{"formula": "TiMoN2", "sg": "Pmma", "xc": "MACE-MPA-0 (machine-learned potential)", "energy per atom referenced to the Cc atomic arrangement [meV/atom]": 9.164}
{"formula": "Fe2CoPtNi4", "sg": "Pmm2", "xc": "MACE-MPA-0 (machine-learned potential)", "V/N [Å^3/atom]": 11.9}
{"formula": "Sn2ZnO3", "sg": "C2/m", "xc": "DFT-r2SCAN", "cell parameter a [Å]": 9.496, "b-axis length [Å]": 5.387, "c-axis lattice parameter [Å]": 8.211, "volumetric mass density [g/cm³]": 5.984, "mean nearest-neighbour distance [Å]": 2.106, "cell angle beta (conventional cell) [°]": 112.0}
{"formula": "Sr2BiFeO6", "sg": "Fm-3m", "xc": "DFT-r2SCAN", "remark": "not the ground state", "volumetric mass density [g/cm³]": 6.677, "mean nearest-neighbour distance [Å]": 2.168, "cell parameter a [Å]": 8.109, "⟨d_NN⟩ (Bi site, 6-fold coordination) [Å]": 2.073}
{"formula": "Pb2ZrTiO6", "sg": "P4/mmm", "xc": "DFT-PBE", "computed minimum direct band gap [eV]": 2.261}
{"formula": "Cu3TeS3Cl", "sg": "R3m", "case": "biaxial ε_∥ = -0.5%, (11-20) plane", "xc": "DFT-PBE", "remark": "doubtful", "static k value": 13.6}
{"formula": "PtAuNi2Si2", "sg": "P3m1", "xc": "DFT-PBEsol", "remark": "doubtful: it includes the strain energy of another functional's geometry", "formation energy from the elements [eV per atom]": -0.34}
{"formula": "ordered Ga0.25Al0.75Sb", "sg": "Amm2", "xc": "DFT-r2SCAN", "V/N [Å^3/atom]": 29.4}
{"formula": "MgCd5S6", "sg": "P3m1", "xc": "BLYP+D3", "formation energy from the elements [eV per atom]": -1.05}
{"formula": "W4S3Se2Te3", "sg": "Pm", "case": "+3% biaxial strain in the (001) plane", "xc": "r²SCAN+rVV10", "ΔE vs. the undeformed cell [meV/atom]": 25.90, "average in-plane stress (σ_xx + σ_yy)/2 (tensile > 0) [GPa]": 5.734}
{"formula": "Ga-I", "case": "+1.6% uniaxial deformation along [010]", "xc": "DFT-PBE", "computed energy band gap [eV]": 0.00, "experiment": "unstrained Ga (Cmce): band gap = 0 eV (a metal, no gap)"}
{"formula": "LaAlSc2O6", "sg": "P3m1", "xc": "DFT-PBE", "formation energy from the elements [eV per atom]": -3.00}